DFT results

| Crystal | Space group | System | lab value | Functional | Remark | Result |
|---|---|---|---|---|---|---|
| Sc4AlGaN6 (scandium aluminum gallium nitride) | C2 | keeping the Sc4AlInN6 lattice | - | DFT-LDA | doubtful | average electron effective mass 0.37 m0 |
| Ti4PdPt3Ge4 (titanium palladium platinum germanide) | P-43m | - | - | PET-MAD-S 1.6 (machine-learned potential) | - | Hill shear modulus 62.15 GPa; polycrystalline Young's modulus (Hill) 163.0 GPa; c11 202.6 GPa; c12 114.2 GPa; c44 78.08 GPa; Poisson's ratio (Voigt–Reuss–Hill average) 0.311 |
| MgZn3S4 (magnesium zinc sulfide) | P-43m | under biaxial strain of -1% in the (111) plane | - | PET-MAD-S 1.6 (machine-learned potential) | - | cell volume per atom 20.1 Å^3/atom |
| Zn3Cd3S5Se | P3m1 | - | - | WC | - | calculated bandgap 1.11 eV |
| GeSe | - | sheet | - | HSE03 | - | IP 4.38 eV |
| Mn9Ho2B4C2 | P6/mmm | - | - | GGA-PBE | - | cell volume per atom 11.8 Å^3/atom |
| sphalerite-type cadmium telluride | - | -1.2% strain applied along the [110] axis | unstrained CdTe (F-43m): volume 34.01 Å³/atom (diffraction) | bond-order (force field) | - | cell volume per atom 33.9 Å^3/atom |
| Ge3Si | P-4m2 | +4.5% [100]/[001] shear strain | - | GGA-PBEsol | - | lowest q = 0 optical phonon frequency ν_opt (minus sign if imaginary) 80.61 1/cm |
| Y-Co-Ga compound Y6Co2Ga | Immm | - | - | GGA-PBE | - | cell volume per atom 24.4 Å^3/atom |
| fluorite-type CoSi2 | Fm-3m | - | volume 12.87 Å³/atom (diffraction) | r2SCAN meta-GGA | - | cell volume per atom 12.5 Å^3/atom |
| YLu2ScO6 (yttrium lutetium scandium oxide) | R3 | under biaxial strain of +0.5% in the (11-20) plane | - | r2SCAN meta-GGA | - | E_strain 0.328 meV per atom; mean biaxial stress (tension positive) 1.227 GPa |
| HfPtSe4 (hafnium platinum selenide) | P2/m | - | - | PET-MAD-S 1.6+D3(BJ) (machine-learned potential) | without LO-TO splitting | maximum zone-center phonon frequency (no LO-TO splitting) 225 1/cm |
| NiClI | - | sheet | - | GGA-PBE | - | net magnetic moment μ 0.66 μ_B/atom |
| AlIn2N2As | P3m1 | - | - | r2SCAN meta-GGA | - | lowest q = 0 optical phonon frequency ν_opt (minus sign if imaginary) 30.88 1/cm |
| HfNb3O8 | Pmmm | +1.6% biaxial strain in the (001) plane, other dimensions held | - | MACE-MPA-0 (machine-learned potential) | - | E_strain 9.685 meV per atom; mean biaxial stress (tension positive) 7.478 GPa |
| ZrV2N3 (zirconium vanadium nitride) | P-3m1 | - | - | GGA-PBEsol | - | density 6.820 g cm⁻³; mean nearest-neighbour distance 2.095 Å; a 3.014 Å; unit-cell edge length c 7.279 Å; average of the 6 shortest interatomic distances from the V site 2.072 Å |